Calculated properties

Within PBE, a sheet of Sb2S2BrI is found to have a conduction band minimum below the vacuum level of 3.7 eV. Within PBE, the neutral Al vacancy (V_Al) in Al3AuHf2 in R-3m (24-atom simulation cell) is found to have a density of states within about 0.4 eV of the Fermi energy of 0.755 states/eV per atom. MgHfO3 in R-3 was studied in MACE-MPA-0 (machine-learned potential), where its formation energy per atom equals -3.3 eV/atom. SnHfSe4 in P2/m was studied in LDA, where its calculated band gap equals 0.0 eV. A P atom occupying a Si lattice site (P_Si) in Si4GeC3 in P-43m (x_P = 12.5%) was studied in PBEsol, where its density of states within about 0.4 eV of the Fermi energy equals 0.078 states/eV per atom. A Ge atom occupying a Sc lattice site (Ge_Sc) in Al2ScGaO6 in R3 (1 in every 4 substituted) was studied in PBEsol, where its calculated max. energy gap near EF equals 2.837 eV and its calculated ε(lowest unoccupied) − ε(highest occupied) equals 0.016 eV. In6PAs5 in Pm was studied in HSEsol, where its calculated max. energy gap near EF equals 0.425 eV and its calculated ε(lowest unoccupied) − ε(highest occupied) equals 0.425 eV. A sheet of InS in P6_3/mmc (1-layer) was studied in PBE+D3(BJ), where its calculated Eg (direct) equals 1.946 eV. Experiment gives bulk InS (Pnnm) a smallest direct gap of 2.44 eV (single crystal, 300 K, optical measurements). An In atom occupying a Si lattice site (In_Si) in a sheet of SiS2 (1 in every 8 substituted) was studied in HSEsol (remark: doubtful), where its ionisation energy equals 7.1 eV. orthorhombic GeSe was studied in rev-vdW-DF2, where its unit cell dimension a equals 10.98 Å, its lattice parameter b equals 3.885 Å, its c-axis lattice parameter equals 4.389 Å, its volumetric mass density equals 5.380 g cm⁻³, its mean nearest-neighbor separation equals 2.589 Å and its mean layer spacing equals 5.490 Å. When it is measured, a = 10.842, b = 3.839, c = 4.395 Å (295 K, powder XRD, on the paper's own axes) and the density is 5.6 g/cm³ (orthorhombic, 298 K). An Al atom occupying a Zn lattice site (Al_Zn) in cubic perovskite ZnRbF3 in Pm-3m (1 in every 8 substituted) was studied in PBE (remark: doubtful), where its total spin moment ms of the cell equals 0.360 μ_B and its largest on-site spin moment equals 0.010 μ_B. zinc blende CdTe in F-43m was studied in PBE, where its volume per atom equals 36 Å³ per atom. Measurements on it find a volume of 34.01 Å³/atom (diffraction). Within SevenNet-l3i5 (machine-learned potential), a sheet of TiSbSe2Te2 in Pm (1-layer) (remark: doubtful: it includes the strain energy of another functional's geometry) is found to have a formation energy per atom of -0.5 eV/atom. Within PBE, InGa2Al2Sb5 in Cm is found to have a unit cell dimension a of 7.722 Å, a lattice parameter b of 4.463 Å and a c-axis lattice parameter of 18.43 Å. GeSi2O6 in C2 was studied in PBE, where its unit cell dimension a equals 8.807 Å, its lattice parameter b equals 5.004 Å and its c-axis lattice parameter equals 5.576 Å. The neutral S vacancy (V_S) in a sheet of NbS2 (36-atom supercell, Nb-rich conditions) was studied in PBE, where its defect formation energy equals -0.4 eV.